Task: estimate the r2SCAN result for neutral Al on the In site (site 3 of 3) in In3GaAl4N8 (indium gallium aluminum nitride) in No. 8 (32-atom cell).
Answer: theoretical widest gap near the Fermi level 1.954 eV and theoretical gap between filled and empty levels 1.954 eV

Q: What does rev-vdW-DF2 give for an As dopant on a Te site (next to 4 Cd) in PbCd3Se2Te2 in No. 8 (1 in 8)?
A: The theoretical widest gap near the Fermi level is 0.752 eV and the theoretical gap between filled and empty levels is 0.000 eV.

Q: What does DSH give for SiO2 in No. 182?
A: The theoretical widest gap near the Fermi level is 10.72 eV and the theoretical gap between filled and empty levels is 10.72 eV.
In the lab, SiO2 (phase not stated) shows a band gap of 9.0 eV (300 K).

Task: estimate the HSE06 result for neutral Cd on the Mg site in MgCdO2 (magnesium cadmium oxide) in No. 59 (32-atom cell).
Answer: theoretical widest gap near the Fermi level 1.923 eV and theoretical gap between filled and empty levels 1.923 eV

Task: estimate the r2SCANh result for neutral Al on the Ga site (site 4 of 4) in InGa4Al3N8 (indium gallium aluminum nitride) in No. 8 (32-atom cell).
Answer: theoretical widest gap near the Fermi level 3.149 eV and theoretical gap between filled and empty levels 3.149 eV

Q: What does N12-SX give for a Se dopant on an O site (site 2 of 3) in Ba2Sc2O5 (barium scandium oxide) in No. 55 (1 in 20)?
A: The theoretical widest gap near the Fermi level is 3.545 eV and the theoretical gap between filled and empty levels is 3.545 eV.

Task: estimate the HSE06 result for a Cd dopant on a Bi site in Bi2Se3O10 in No. 15 (1 in 4).
Answer: theoretical widest gap near the Fermi level 3.395 eV, theoretical gap between filled and empty levels 1.499 eV, net spin moment of the cell 1 μB and largest spin moment on one atom 0.250 μB

Task: estimate the r2SCAN+D3(BJ) result for BaBi2F12 in P-1.
Answer: theoretical widest gap near the Fermi level 5.441 eV and theoretical gap between filled and empty levels 3.479 eV

Q: What does r2SCANh give for a Pd dopant on a Sb site (3-fold site) in stibnite Sb2S3 in No. 62 (1 in 16)?
A: The theoretical widest gap near the Fermi level is 1.149 eV and the theoretical gap between filled and empty levels is 0.000 eV.
When undoped Sb2S3 (orthorhombic stibnite, Pnma) is measured, the band gap is 1.7 eV (single crystal, optical absorption).

Task: estimate the GW (G₀W₀@PBEsol) result for In substituting for Ga (site 2 of 2) in Ga3Al2As5 in Cm (1 in 9).
Answer: theoretical widest gap near the Fermi level 1.675 eV and theoretical gap between filled and empty levels 1.675 eV
Measurements on Al0.40Ga0.60As (alloy, F-43m) find a band gap of 1.92 eV (film, 296 K, band-edge photoluminescence peak energy, composition by AES).

Task: estimate the r2SCAN result for TiCu3O4 (titanium copper oxide) in No. 10.
Answer: theoretical widest gap near the Fermi level 0.411 eV and theoretical gap between filled and empty levels 0.411 eV
As measured, TiCu3O4 (phase not stated) has an optical gap of 2.15 eV ((Ahν)^1/2 plot, UV-Vis DRS Tauc plot).

Task: estimate the HSE06 result for Se substituting for Cl in Rb2LiLuCl6 in Fm-3m (16.7% Se) (remark: doubtful: the step to a band edge, which was taken from another method's bands, may not hold here).
Answer: theoretical widest gap near the Fermi level 3.489 eV

Task: estimate the GW (G₀W₀@r2SCAN) result for α-SnS in Pnma.
Answer: theoretical widest gap near the Fermi level 1.326 eV and theoretical gap between filled and empty levels 1.326 eV
In experiments on it, the band gap is 1.11 eV (orthorhombic, single crystal, 77 K, indirect, optical absorption).

Q: What does r2SCAN+rVV10 give for an Ir dopant on a Pb site in galena (PbS) (3.7% Ir)?
A: The theoretical widest gap near the Fermi level is 0.509 eV and the theoretical gap between filled and empty levels is 0.000 eV.
Measurements on undoped PbS (galena, Fm-3m) find a band gap of 0.4 eV.

Q: What does LDA give for an As dopant on a P site (site 3 of 4) in InGa7P8 (indium gallium phosphide) in No. 38 (1 in 16)?
A: The theoretical widest gap near the Fermi level is 1.113 eV and the theoretical gap between filled and empty levels is 1.113 eV.

Q: What does CAM-B3LYP give for Sb substituting for Cu in chalcopyrite CuAlS2 in I-42d (1 in 10)?
A: The theoretical widest gap near the Fermi level is 4.564 eV and the theoretical gap between filled and empty levels is 4.564 eV.
As measured, undoped CuAlS2 (chalcopyrite, I-42d) has a band gap of 3.49 eV (direct).

Q: What does GW (G₀W₀@PBE) give for GaAlS3 (gallium aluminum sulfide) in No. 62?
A: The theoretical widest gap near the Fermi level is 4.069 eV and the theoretical gap between filled and empty levels is 4.069 eV.

Q: What does rSCAN give for an As dopant on a P site (site 2 of 2) in alpha-P3N5 in No. 15 (8.33% As)?
A: The theoretical widest gap near the Fermi level is 3.981 eV and the theoretical gap between filled and empty levels is 3.981 eV.
When P3N5 (amorphous) is measured, the optical gap is 5.1 eV (film, approximate value).

Q: What does HSE06 give for a Se dopant on a Ge site in GeSb2Te4 in No. 160 (1 in 4)?
A: The theoretical widest gap near the Fermi level is 0.275 eV and the theoretical gap between filled and empty levels is 0.275 eV.

Task: estimate the mBJ result for Zn6Se5Te in No. 157.
Answer: theoretical widest gap near the Fermi level 2.644 eV and theoretical gap between filled and empty levels 2.644 eV

Q: What does HSE06 give for a Cl dopant on an O site (site 4 of 4) in SrCaSn2O6 (strontium calcium tin oxide) in No. 31 (1 in 24)?
A: The theoretical widest gap near the Fermi level is 3.189 eV and the theoretical gap between filled and empty levels is 0.000 eV.

Task: estimate the HSE06 result for neutral Li at an interstitial site in In2Al3As4Sb in No. 119 (30-atom cell).
Answer: theoretical widest gap near the Fermi level 1.306 eV and theoretical gap between filled and empty levels 0.000 eV

Q: What does PBEsol+D3(BJ) give for a Se dopant on an O site in tetragonal rutile SnO2 (6.25% Se)?
A: The theoretical widest gap near the Fermi level is 0.436 eV and the theoretical gap between filled and empty levels is 0.436 eV.
Experimentally, SnO2 (P42/mnm) has a band gap of 3.6 eV (n-type).

Task: estimate the MN15 result for ScInAl2N4 (scandium indium aluminum nitride) in No. 156.
Answer: theoretical widest gap near the Fermi level 3.873 eV and theoretical gap between filled and empty levels 3.873 eV